Simulation summary

compound, symmetry, case, method, remark, result, lab value
cubic Hg₇Al, Fm3̄m, -, DFT (PBEsol), -, Voigt-Reuss-Hill Poisson ratio ν_VRH 0.446; v_L (polycrystal) 1.917 km/s; S-wave velocity of the polycrystalline material 0.601 km/s; Debye temperature from elastic wave velocities 72.17 K, -
antifluorite Li2Se, Fm-3m, -, DFT-LDA, -, Voigt-Reuss-Hill Poisson ratio ν_VRH 0.198; v_L (polycrystal) 5.008 km/s; S-wave velocity of the polycrystalline material 3.073 km/s; Debye temperature from elastic wave velocities 392.7 K, -
tetragonal Ni₄Cd₃Al, I4/mmm, lattice parameters set to Pd₄Cd₃Al values, r2SCAN meta-GGA, doubtful, Voigt-Reuss-Hill Poisson ratio ν_VRH 0.340; v_L (polycrystal) 3.272 km/s, -
orthorhombic ScFeC₂, Amm2, lattice parameters set to ErFeC₂ values, DFT (PBEsol), -, Voigt-Reuss-Hill Poisson ratio ν_VRH 0.297; v_L (polycrystal) 6.595 km/s; S-wave velocity of the polycrystalline material 3.541 km/s; Debye temperature from elastic wave velocities 520.0 K, -
cubic Sc₆In₂N, Fm3̄m, -, DFT (PBEsol), -, Voigt-Reuss-Hill Poisson ratio ν_VRH 0.226; v_L (polycrystal) 5.648 km/s; S-wave velocity of the polycrystalline material 3.360 km/s; Debye temperature from elastic wave velocities 410.5 K, -
cubic LaN, Fm3̄m, lattice parameters set to ThN values, r2SCAN meta-GGA, -, Voigt-Reuss-Hill Poisson ratio ν_VRH 0.302; v_L (polycrystal) 6.120 km/s; S-wave velocity of the polycrystalline material 3.260 km/s; Debye temperature from elastic wave velocities 419.5 K, "unstrained LaN (B1, Fm-3m): Debye temperature = 300 K (calorimetric, computed per mole of metal atoms, not per mole of all atoms, low-temperature specific heat)"
orthorhombic Cs₃H₂F, Immm, -, DFT (PBEsol), -, Voigt-Reuss-Hill Poisson ratio ν_VRH 0.245; v_L (polycrystal) 2.523 km/s; S-wave velocity of the polycrystalline material 1.467 km/s; Debye temperature from elastic wave velocities 157.9 K, -
cubic Nb₄Mn₄Ni₄Zn₃Ga, P4̄3m, -, r2SCAN meta-GGA, -, Voigt-Reuss-Hill Poisson ratio ν_VRH 0.334; v_L (polycrystal) 5.900 km/s; S-wave velocity of the polycrystalline material 2.945 km/s; Debye temperature from elastic wave velocities 417.9 K, -
orthorhombic PtCoAl, Pnma, -, DFT (PBEsol), -, Voigt-Reuss-Hill Poisson ratio ν_VRH 0.320; v_L (polycrystal) 4.993 km/s; S-wave velocity of the polycrystalline material 2.571 km/s; Debye temperature from elastic wave velocities 364.8 K, -
orthorhombic VRuCoNi, Pmmm, -, r2SCAN meta-GGA, doubtful, Voigt-Reuss-Hill Poisson ratio ν_VRH 0.270; v_L (polycrystal) 6.384 km/s; S-wave velocity of the polycrystalline material 3.583 km/s; Debye temperature from elastic wave velocities 519.7 K, -
half-Heusler YNiSb, -, -, DFT (PBEsol), -, Voigt-Reuss-Hill Poisson ratio ν_VRH 0.245; v_L (polycrystal) 5.051 km/s; S-wave velocity of the polycrystalline material 2.936 km/s; Debye temperature from elastic wave velocities 354.5 K, -
CaO, -, -, DFT (PBEsol), -, Voigt-Reuss-Hill Poisson ratio ν_VRH 0.219; v_L (polycrystal) 8.055 km/s; S-wave velocity of the polycrystalline material 4.833 km/s; Debye temperature from elastic wave velocities 667.8 K, "Poisson's ratio = 0.21 (isotropic average of measured elastic constants), longitudinal speed of sound = 7.945 km/s (lime, polycrystal, 298 K, 98% dense, ultrasonic interferometry), transverse speed of sound = 4.88 km/s (rock salt, polycrystal), Debye temperature = 654 K (lime, polycrystal, 298 K, from elastic constants, 98% dense)"
cubic YGaF₆, Fm3̄m, -, DFT-LDA, -, Voigt-Reuss-Hill Poisson ratio ν_VRH 0.329; v_L (polycrystal) 6.758 km/s; S-wave velocity of the polycrystalline material 3.414 km/s; Debye temperature from elastic wave velocities 451.3 K, -
cubic Sr₂ScNbO₆, Fm3̄m, -, DFT (PBEsol), -, Voigt-Reuss-Hill Poisson ratio ν_VRH 0.253; v_L (polycrystal) 7.521 km/s; S-wave velocity of the polycrystalline material 4.327 km/s; Debye temperature from elastic wave velocities 607.0 K; directionally averaged hole effective mass (harmonic mean) 1.264 mₑ, -
cubic Nb₄Mn₄Ni₄Al₃Ga, P4̄3m, -, DFT (PBEsol), -, Voigt-Reuss-Hill Poisson ratio ν_VRH 0.371; v_L (polycrystal) 6.033 km/s; S-wave velocity of the polycrystalline material 2.734 km/s; Debye temperature from elastic wave velocities 390.6 K, -
cubic K₂ZrTaO₆, Fm3̄m, -, r2SCAN meta-GGA, -, Voigt-Reuss-Hill Poisson ratio ν_VRH 0.259; v_L (polycrystal) 7.445 km/s; S-wave velocity of the polycrystalline material 4.246 km/s; Debye temperature from elastic wave velocities 587.9 K, -
cubic NaBaZnSb, F4̄3m, lattice parameters set to NaBaHgSb values, r2SCAN meta-GGA, -, Voigt-Reuss-Hill Poisson ratio ν_VRH 0.320; v_L (polycrystal) 2.815 km/s; S-wave velocity of the polycrystalline material 1.448 km/s; Debye temperature from elastic wave velocities 151.0 K, -
cubic Cs₂PdH₆, Fm3̄m, lattice parameters set to Rb₂PdH₆ values, HSE06 hybrid DFT, -, Voigt-Reuss-Hill Poisson ratio ν_VRH 0.398; v_L (polycrystal) 2.785 km/s; S-wave velocity of the polycrystalline material 1.148 km/s; Debye temperature from elastic wave velocities 148.9 K, -
cubic LiBC₄N₄, P4̄3m, -, WC, -, Voigt-Reuss-Hill Poisson ratio ν_VRH 0.413; v_L (polycrystal) 5.538 km/s; S-wave velocity of the polycrystalline material 2.133 km/s; Debye temperature from elastic wave velocities 279.8 K, -
Sc4Po3Te, Pm-3m, -, HSE06 hybrid DFT, -, Voigt-Reuss-Hill Poisson ratio ν_VRH 0.359; v_L (polycrystal) 3.513 km/s; S-wave velocity of the polycrystalline material 1.649 km/s; Debye temperature from elastic wave velocities 184.4 K, -
orthorhombic MnCuSn, Pnma, -, DFT (PBEsol), -, Voigt-Reuss-Hill Poisson ratio ν_VRH 0.343; v_L (polycrystal) 4.246 km/s; S-wave velocity of the polycrystalline material 2.078 km/s; Debye temperature from elastic wave velocities 279.0 K, -
cubic TaRuFeAl, F4̄3m, -, DFT (PBEsol), -, Voigt-Reuss-Hill Poisson ratio ν_VRH 0.265; v_L (polycrystal) 6.200 km/s; S-wave velocity of the polycrystalline material 3.505 km/s; Debye temperature from elastic wave velocities 487.4 K, -
cubic Cr₆InP, Pm3̄, lattice parameters set to Cr₆AlP values, DFT (PBEsol), -, Voigt-Reuss-Hill Poisson ratio ν_VRH 0.303; v_L (polycrystal) 7.621 km/s; S-wave velocity of the polycrystalline material 4.053 km/s; Debye temperature from elastic wave velocities 602.7 K, -
cubic ScAlBr₆, Fm3̄m, -, DFT (PBEsol), -, Voigt-Reuss-Hill Poisson ratio ν_VRH 0.259; v_L (polycrystal) 4.451 km/s; S-wave velocity of the polycrystalline material 2.537 km/s; Debye temperature from elastic wave velocities 261.1 K, -